DFT results

According to r²SCAN, GeSe (R3m, no. 160) has an incompressibility of 31 GPa. When GeSe (Pnma) is measured, the bulk modulus is 37.9 GPa.
According to r²SCAN, NiPdSi2 (Pmc21) has an incompressibility of 172 GPa.
At the r²SCAN level, Ca$_{10}$Al$_{6}$Ge$_{9}$ (R$\bar{3}$m, no. 166) shows an incompressibility of 53 GPa.
At the PBEsol level, Sc4TiN5 (I4/m) shows an incompressibility of 230 GPa.
According to r2SCAN+rVV10, RbHf$_{2}$Se$_{6}$ (Immm, no. 71) has an incompressibility of 52 GPa.
According to r²SCAN, BaMn$_{2}$Sb$_{2}$ (I4/mmm, no. 139) has an incompressibility of 40 GPa.
According to r²SCAN, Ti$_{2}$Mn (Fd$\bar{3}$m, no. 227) has an incompressibility of 97 GPa.
According to r²SCAN, CaNiSn (P2$_{1}$/c, no. 14) has an incompressibility of 58 GPa.
According to r²SCAN, Hg$_{2}$Tl$_{6}$Sb (P$\bar{6}$2m, no. 189) has an incompressibility of 27 GPa.
At the r2SCAN+U level, Mg2MnF6 (P-31m) shows an incompressibility of 95 GPa.
At the r²SCAN level, Y$_{2}$Ti$_{2}$O$_{5}$S$_{2}$ (I4/mmm, no. 139) shows an incompressibility of 142 GPa.
At the r²SCAN level, 2H-GaSb shows an incompressibility of 53 GPa. Experiment gives GaSb (zincblende, F-43m) a bulk modulus of 56.3 GPa.
According to r2SCAN+rVV10, AgCd$_{2}$GaTe$_{4}$ (I$\bar{4}$2m, no. 121) has an incompressibility of 46 GPa.
At the r²SCAN level, Ho$_{2}$Sn$_{2}$O$_{7}$ (Fd$\bar{3}$m, no. 227) shows an incompressibility of 191 GPa.
At the r²SCAN level, La$_{4}$Ru$_{3}$ (C2/m, no. 12) shows an incompressibility of 62 GPa.
According to PBEsol, Hf3Co2In3 (P-62m) has an incompressibility of 135 GPa.
At the r²SCAN level, V$_{3}$CAs (Cmcm, no. 63) shows an incompressibility of 201 GPa.
At the r²SCAN level, Ca$_{5}$Hg$_{3}$ (I4/mcm, no. 140) shows an incompressibility of 32 GPa.
At the r2SCAN+rVV10 level, Sn3SbTe2 (Immm) shows an incompressibility of 50 GPa.
At the r2SCAN+rVV10 level, Hf$_{3}$ZnN (Cmcm, no. 63) shows an incompressibility of 166 GPa.
According to r²SCAN, Mg$_{3}$UN$_{4}$ (Cmmm, no. 65) has an incompressibility of 154 GPa.
According to r2SCAN+rVV10, Ca(N$_{3}$)$_{2}$ (Fddd, no. 70) has an incompressibility of 55 GPa. Experiment gives Ca(N3)2 (Fddd) a bulk modulus of 31 GPa.
According to r²SCAN, LuHf4N5 (I4/m) has an incompressibility of 265 GPa.
According to r2SCAN+rVV10, MnZnGa (P6$_{3}$/mmc, no. 194) has an incompressibility of 91 GPa.